DFT results

When trigonal MgInP (P3m1) is calculated with PBEsol (remark: without LO-TO splitting), the highest phonon wavenumber at q = 0 (without LO–TO splitting) is 255 cm-1.
When Nb3IrRu2 (P4/mmm) is calculated with PBEsol (remark: without LO-TO splitting), the highest phonon wavenumber at q = 0 (without LO–TO splitting) is 228 cm-1.
We ran LDA on rhombohedral Ba<sub>4</sub>As<sub>2</sub>BrI (R-3m) (remark: without LO-TO splitting) and found that its highest phonon wavenumber at q = 0 (without LO–TO splitting) is 172 cm-1.
We ran HSE06 on tetragonal ZrAgGa<sub>2</sub> (P4/mmm) (remark: without LO-TO splitting) and found that its highest phonon wavenumber at q = 0 (without LO–TO splitting) is 220 cm-1.
We ran r2SCAN on Al3P2N (P-4m2) (remark: without LO-TO splitting) and found that its highest phonon wavenumber at q = 0 (without LO–TO splitting) is 593 cm-1.
We ran PET-OMat-S (machine-learned potential) on rhombohedral La<sub>2</sub>Rh<sub>3</sub>Ge (R-3m) (remark: without LO-TO splitting) and found that its highest phonon wavenumber at q = 0 (without LO–TO splitting) is 238 cm-1.
We ran PET-OMat-S (machine-learned potential) on tetragonal NiIn<sub>2</sub> (I4/mcm) (remark: without LO-TO splitting) and found that its highest phonon wavenumber at q = 0 (without LO–TO splitting) is 193 cm-1.
We ran PBEsol on rhombohedral Ti<sub>3</sub>VCN<sub>3</sub> (R3m) (remark: without LO-TO splitting) and found that its highest phonon wavenumber at q = 0 (without LO–TO splitting) is 689 cm-1.
We ran PET-OMat-S (machine-learned potential) on BaMgZrSe4 (P4/nbm) (remark: without LO-TO splitting) and found that its highest phonon wavenumber at q = 0 (without LO–TO splitting) is 323 cm-1.
We ran HSE06 on orthorhombic NbPt<sub>2</sub> (Immm) ((001) plane strained biaxially by -1.6%) (remark: without LO-TO splitting) and found that its highest phonon wavenumber at q = 0 (without LO–TO splitting) is 214 cm-1.
We ran r2SCAN on cubic MnWV<sub>4</sub> (F-43m) (remark: without LO-TO splitting) and found that its highest phonon wavenumber at q = 0 (without LO–TO splitting) is 427 cm-1.
When tetragonal SrZn<sub>2</sub>GaSi (I4mm) (+2.4% uniaxial deformation along [100]) is calculated with PBEsol (remark: without LO-TO splitting), the highest phonon wavenumber at q = 0 (without LO–TO splitting) is 318 cm-1.
When rhombohedral B<sub>2</sub>PSb (R3m) (+1% uniaxial deformation along [11-20]) is calculated with PBEsol (remark: doubtful: differences from other cells or methods may come from unequal k-meshes, smearings or other settings; without LO-TO splitting), the highest phonon wavenumber at q = 0 (without LO–TO splitting) is 773 cm-1.
We ran MACE-MPA-0 (machine-learned potential) on cubic La<sub>6</sub>LuScO<sub>2</sub> (Fm-3m) ((001) plane strained biaxially by +1%) (remark: without LO-TO splitting) and found that its highest phonon wavenumber at q = 0 (without LO–TO splitting) is 284 cm-1.
When cubic TaPt<sub>3</sub> (Pm-3m) is calculated with HSE06 (remark: without LO-TO splitting), the highest phonon wavenumber at q = 0 (without LO–TO splitting) is 163 cm-1.
When tetragonal Mn<sub>3</sub>Fe<sub>2</sub> (P4/mmm) is calculated with PBEsol (remark: without LO-TO splitting), the highest phonon wavenumber at q = 0 (without LO–TO splitting) is 291 cm-1.
We ran PET-OMAD-S (machine-learned potential) on Ru<sub>2</sub>WNbTa<sub>2</sub> (Cmmm) (uniaxially strained by +1.5% along [001]) (remark: without LO-TO splitting) and found that its highest phonon wavenumber at q = 0 (without LO–TO splitting) is 227 cm-1.
When W3Ga (Pm-3n) is calculated with r2SCAN (remark: without LO-TO splitting), the highest phonon wavenumber at q = 0 (without LO–TO splitting) is 258 cm-1.
We ran HSE06 on cadmium germanium diphosphide chalcopyrite ((110) plane strained biaxially by -3%) (remark: without LO-TO splitting) and found that its highest phonon wavenumber at q = 0 (without LO–TO splitting) is 415 cm-1.
When tetragonal CoCu<sub>5</sub> (P4/mmm) (+1.5% uniaxial deformation along [001]) is calculated with PET-OMat-S (machine-learned potential) (remark: without LO-TO splitting), the highest phonon wavenumber at q = 0 (without LO–TO splitting) is 249 cm-1.
When rhombohedral La<sub>2</sub>ZnHfO<sub>6</sub> (R-3) is calculated with PBEsol (remark: without LO-TO splitting), the highest phonon wavenumber at q = 0 (without LO–TO splitting) is 703 cm-1.
We ran PBEsol on tetragonal magnesium molybdate (I4<sub>1</sub>/a) (remark: without LO-TO splitting) and found that its highest phonon wavenumber at q = 0 (without LO–TO splitting) is 856 cm-1.
When InBNP (P3m1) (at 5 GPa) is calculated with PBEsol (remark: without LO-TO splitting), the highest phonon wavenumber at q = 0 (without LO–TO splitting) is 954 cm-1.
When trigonal Hf<sub>2</sub>ZrSe<sub>2</sub>Te<sub>4</sub> (P3m1) (+1.6% uniaxial deformation along [11-20]) is calculated with rVV10 (remark: without LO-TO splitting), the highest phonon wavenumber at q = 0 (without LO–TO splitting) is 219 cm-1.
We ran PET-OMAD-S (machine-learned potential) on orthorhombic Ba<sub>6</sub>NaCd<sub>2</sub>In<sub>3</sub> (Immm) ((010) plane strained biaxially by +1%) (remark: without LO-TO splitting) and found that its highest phonon wavenumber at q = 0 (without LO–TO splitting) is 118 cm-1.
When orthorhombic Mo<sub>2</sub>SiGe (Cmmm) is calculated with PBEsol (remark: without LO-TO splitting), the highest phonon wavenumber at q = 0 (without LO–TO splitting) is 402 cm-1.
When orthorhombic AgHS (Aem2) (+1.5% (100) biaxial strain, out-of-plane dimension fixed) is calculated with LDA (remark: doubtful: it relaxed to a cell whose proportions differ from the given one's by over 8%; without LO-TO splitting), the highest phonon wavenumber at q = 0 (without LO–TO splitting) is 2160 cm-1.
When rhombohedral Zr<sub>3</sub>Si<sub>4</sub>C<sub>7</sub> (R3m) is calculated with HSE06 (remark: without LO-TO splitting), the highest phonon wavenumber at q = 0 (without LO–TO splitting) is 875 cm-1.
We ran PBEsol on tetragonal BaZrN<sub>2</sub> (I-42d) (remark: without LO-TO splitting) and found that its highest phonon wavenumber at q = 0 (without LO–TO splitting) is 777 cm-1.
When tetragonal FrCs<sub>4</sub>HBr<sub>4</sub> (I4/m) (+1.5% uniaxial deformation along [100]) is calculated with PET-MAD-S 1.6 (machine-learned potential) (remark: without LO-TO splitting), the highest phonon wavenumber at q = 0 (without LO–TO splitting) is 392 cm-1.
We ran HSE06 on hexagonal Mo<sub>2</sub>ZnC (P-6m2) (remark: without LO-TO splitting) and found that its highest phonon wavenumber at q = 0 (without LO–TO splitting) is 656 cm-1.
In experiments on SrC2 (I4/mmm), the highest zone-centre phonon is 1850 cm⁻¹ (powder). We ran r2SCAN on strontium acetylide-II (C2/c) (remark: without LO-TO splitting) and found that its highest phonon wavenumber at q = 0 (without LO–TO splitting) is 1913 cm-1.